Within DFT-r2SCAN, Sr<sub>2</sub>K<sub>2</sub>NiO<sub>2</sub>Se<sub>2</sub> (I4/mmm) (remark: without LO-TO splitting) is found to have a highest-frequency Γ mode without LO–TO splitting of 377 cm⁻¹. LiIrO<sub>2</sub> (R-3m) was studied in DSH, where its theoretical band gap E<sub>g</sub> equals 4.14 eV. Within HSE06+BSE, CsBeBr<sub>3</sub> (Cmc2<sub>1</sub>) is found to have a BSE refractive index at 589 nm of 1.887. TiCoSi (P-62m) (-1.2% uniaxial strain along [11-20]) was studied in rSCAN, where its theoretical band gap E<sub>g</sub> equals 0.00 eV. Within DFT (LDA), Ta3FeRh2 (P4/mmm) (on the lattice of Hf3FeRh2) is found to have a mean density of states in a window of roughly ±0.2 eV centred on E<sub>F</sub> of 1.168 states/eV per atom, a spin polarization ratio near the Fermi energy of 17.75 % and a highest spin magnetic moment among all atomic sites of 1.512 μ_B. Within DFT-PBEsol, Sr<sub>3</sub>SbBr<sub>3</sub> (Pm-3m) is found to have an electron effective mass m* of 0.36 m0. open-framework elemental silicon (Si24) (Cmcm) was studied in DFT-HSE06, where its lowest optical phonon frequency at Γ (imaginary shown as negative) equals 61.18 cm⁻¹. Within r²SCAN0, Ga<sub>2</sub>AlAs<sub>3</sub> (I-4m2) is found to have a theoretical lowest direct band-gap energy E<sub>dir</sub> of 2.557 eV. NaAgSe (Cmme) was studied in DFT-r2SCAN (remark: doubtful: it relaxed to a cell whose proportions differ from the given one's by over 8%), where its formation energy per atom equals -0.68 eV per atom. LaYS<sub>2</sub> (R-3m) was studied in DFT-HSE06, where its theoretical band gap E<sub>g</sub> equals 0.00 eV. Zn₂BeSTeSe (C2) was studied in DFT-r2SCAN, where its Se–neighbour distance averaged over the 4 closest atoms equals 2.400 Å and its Te–neighbour distance averaged over the 4 closest atoms equals 2.546 Å. Y<sub>3</sub>NbO<sub>7</sub> (Cmcm) was studied in DFT-PBEsol (remark: without LO-TO splitting), where its highest-frequency Γ mode without LO–TO splitting equals 894 cm⁻¹. Within DFT (LDA), ordered GaTe<sub>0.25</sub>Se<sub>0.5</sub>S<sub>0.25</sub> (Pm) is found to have a cell volume per atom of 24.4 Å³ per atom. NiCd<sub>2</sub>Zn<sub>3</sub>O<sub>6</sub> (R3) was studied in DFT-PBEsol, where its formation energy per atom equals -1.10 eV per atom. ordered In<sub>0.5</sub>Al<sub>1.5</sub>NAs (P3m1) (+0.5% (11-20) biaxial strain) was studied in vdW-DF2, where its mean density of states in a window of roughly ±0.2 eV centred on E<sub>F</sub> equals 0.089 states/eV per atom, its strain-induced change in total energy equals 0.333 meV atom⁻¹ and its ⟨σ<sub>∥</sub>⟩ (tension positive) equals 0.626 GPa. Ca<sub>3</sub>Ga<sub>2</sub>As<sub>4</sub> (C2/c) was studied in PET-OMat-S (machine-learned potential), where its Hill shear modulus equals 25.42 GPa, its Young's modulus (Voigt–Reuss–Hill average) equals 64.49 GPa, its highest zone-center phonon frequency of the computed cell equals 249.0 cm⁻¹, its ν<sub>H</sub> equals 0.268, its longitudinal wave velocity of the polycrystalline aggregate equals 4.400 km s⁻¹ and its transverse elastic wave velocity in the polycrystal equals 2.476 km s⁻¹. otavite (CdCO3) (R-3c) (at 1.5 GPa) was studied in DFT-PBEsol, where its bulk elastic modulus equals 110 GPa. Experiment gives CdCO3 (R-3c) a bulk modulus of 98 GPa (powder, 295 K, X-ray P-V data to 7.3 GPa). Zr2SnS2Se4 (P3m1) was studied in r²SCAN+D3(BJ), where its electron effective mass m* equals 0.47 m0. Within OFR2, ordered In<sub>0.75</sub>Al<sub>0.25</sub>P (R3m) is found to have a cell volume per atom of 24.1 Å³ per atom. Within EAM (force field), Co4Pd5 (I4/mmm) is found to have an elastic stiffness constant C<sub>44</sub> of 93.29 GPa, a ν<sub>H</sub> of 0.358, a longitudinal wave velocity of the polycrystalline aggregate of 5.124 km s⁻¹, a transverse elastic wave velocity in the polycrystal of 2.407 km s⁻¹ and a Debye temperature from elastic constants of 340.0 K. PbGeSi6 (Cm) was studied in DFT-HSE06 (remark: without LO-TO splitting), where its highest-frequency Γ mode without LO–TO splitting equals 485 cm⁻¹. ordered Sc<sub>0.5</sub>Al<sub>0.5</sub>N (R-3m) (under uniaxial strain of -0.8% in the [11-20] direction) was studied in WC, where its cell volume per atom equals 9.8 Å³ per atom. NaAgCl<sub>6</sub> (R-3) was studied in rev-vdW-DF2 (remark: doubtful), where its directionally averaged hole effective mass (harmonic mean) equals 3.587 m0. ordered Mg<sub>0.25</sub>Cd<sub>0.75</sub>S (P3m1) (under uniaxial strain of +3% in the [0001] direction) was studied in DFT-HSE06, where its theoretical lowest direct band-gap energy E<sub>dir</sub> equals 2.398 eV, its strain-induced change in total energy equals 4.794 meV atom⁻¹ and its stress along the uniaxial loading direction (positive for tension) equals 2.126 GPa. Within DFT-PBEsol, B33 NiTi (-1% (001) biaxial strain) (remark: without LO-TO splitting) is found to have a highest-frequency Γ mode without LO–TO splitting of 258 cm⁻¹. Al5P3As2 (Imm2) was studied in DFT-r2SCAN, where its theoretical density equals 2.924 g cm⁻³, its mean nearest-neighbor separation equals 2.387 Å, its cell parameter a equals 3.931 Å, its lattice constant b equals 19.66 Å, its cell parameter along the c axis equals 5.552 Å and its mean distance between the aluminum site and the 4 closest atoms equals 2.407 Å. Ti<sub>6</sub>Al<sub>3</sub>C<sub>2</sub>N (Cm) (-2.4% (010) biaxial strain) was studied in DFT-PBEsol (remark: without LO-TO splitting), where its highest-frequency Γ mode without LO–TO splitting equals 733 cm⁻¹. Within DFT-r2SCAN, NbPt (P2/m) (remark: without LO-TO splitting) is found to have a highest-frequency Γ mode without LO–TO splitting of 230 cm⁻¹. Within DFT-r2SCAN, caesium tellurate (Cs<sub>2</sub>TeO<sub>4</sub>) (I4/mmm) is found to have a cell volume per atom of 18.2 Å³ per atom. Within DFT-r2SCAN, ZrTa3C4 (Cmmm) is found to have an electrical resistivity at 300 K of 22.7 μΩ·cm. Rb<sub>2</sub>PdCd<sub>2</sub>Cl<sub>8</sub> (C2/m) was studied in r²SCAN+D3(BJ)-ATM, where its cell volume per atom equals 26.1 Å³ per atom. Within DFT-r2SCAN, Fe<sub>6</sub>InPb<sub>5</sub> (Imm2) is found to have a theoretical density of 10.18 g cm⁻³, a mean nearest-neighbor separation of 2.732 Å, a cell parameter a of 5.463 Å, a lattice constant b of 9.395 Å, a cell parameter along the c axis of 9.444 Å and an In–neighbour distance averaged over the 6 closest atoms of 2.807 Å.